First-principles data

- Al<sub>6</sub>PtLa<sub>2</sub>Ge<sub>4</sub> (R-3m, No. 166): r²SCAN modulus of rigidity (G) 49.5 GPa, modulus of elasticity 124 GPa, Poisson ratio 0.25, density ρ 5.57 g cm⁻³, bulk modulus (K) 84.4 GPa, universal anisotropy factor A<sub>U</sub> 0.29
- Na2NpGeO6 (P42/m): r²SCAN modulus of rigidity (G) 14.3 GPa, modulus of elasticity 40.0 GPa, Poisson ratio 0.40, density ρ 5.44 g cm⁻³, bulk modulus (K) 65.8 GPa, universal anisotropy factor A<sub>U</sub> 42
- Ga<sub>2</sub>PtNi<sub>3</sub>Y<sub>2</sub> (P3m1, No. 156): r²SCAN modulus of rigidity (G) 43.1 GPa, modulus of elasticity 113 GPa, Poisson ratio 0.32, density ρ 8.42 g cm⁻³, bulk modulus (K) 98.3 GPa, universal anisotropy factor A<sub>U</sub> 0.27
- Y4Ge3Si (Pmm2): r²SCAN modulus of rigidity (G) 63.1 GPa, modulus of elasticity 153 GPa, Poisson ratio 0.21, density ρ 5.56 g cm⁻³, bulk modulus (K) 87.3 GPa, universal anisotropy factor A<sub>U</sub> 0.57
- G-phase Fe<sub>16</sub>Ta<sub>6</sub>Si<sub>7</sub>: r²SCAN modulus of rigidity (G) 97.4 GPa, modulus of elasticity 250 GPa, Poisson ratio 0.28, density ρ 9.94 g cm⁻³, bulk modulus (K) 193 GPa, universal anisotropy factor A<sub>U</sub> 0.01
- TaAg<sub>3</sub>Se<sub>3</sub>S (R3m, No. 160): r2SCAN+rVV10 modulus of rigidity (G) 9.9 GPa, modulus of elasticity 26.1 GPa, Poisson ratio 0.32, density ρ 5.63 g cm⁻³, bulk modulus (K) 24.3 GPa, universal anisotropy factor A<sub>U</sub> 2.0
- LaYCu2GeSi (P3m1): r²SCAN modulus of rigidity (G) 57.3 GPa, modulus of elasticity 142 GPa, Poisson ratio 0.24, density ρ 6.23 g cm⁻³, bulk modulus (K) 89.7 GPa, universal anisotropy factor A<sub>U</sub> 0.43
- Ir<sub>4</sub>TaY<sub>2</sub>Ge<sub>3</sub> (P-4m2, No. 115): r²SCAN modulus of rigidity (G) 51.5 GPa, modulus of elasticity 141 GPa, Poisson ratio 0.37, density ρ 12.3 g cm⁻³, bulk modulus (K) 179 GPa, universal anisotropy factor A<sub>U</sub> 0.41
- Rh<sub>5</sub>MgSc<sub>6</sub> (Immm, No. 71): r²SCAN modulus of rigidity (G) 50.5 GPa, modulus of elasticity 134 GPa, Poisson ratio 0.32, density ρ 6.49 g cm⁻³, bulk modulus (K) 126 GPa, universal anisotropy factor A<sub>U</sub> 0.01
- PtZr<sub>3</sub>C (Cmcm, No. 63): r²SCAN modulus of rigidity (G) 80.2 GPa, modulus of elasticity 207 GPa, Poisson ratio 0.29, density ρ 9.02 g cm⁻³, bulk modulus (K) 164 GPa, universal anisotropy factor A<sub>U</sub> 0.14
- SrMgAg2 (R-3m): r²SCAN modulus of rigidity (G) 18.1 GPa, modulus of elasticity 46.6 GPa, Poisson ratio 0.29, density ρ 5.19 g cm⁻³, bulk modulus (K) 34.9 GPa, universal anisotropy factor A<sub>U</sub> 0.37
- MgS (F-43m, No. 216): r²SCAN modulus of rigidity (G) 21.2 GPa, modulus of elasticity 56.9 GPa, Poisson ratio 0.34, density ρ 2.06 g cm⁻³, bulk modulus (K) 59.8 GPa, universal anisotropy factor A<sub>U</sub> 1.4; vs observed: MgS (Fm-3m): density = 2.68 g/cm³ (pycnometry), bulk modulus = 78.9 GPa (powder, high-pressure equation of state)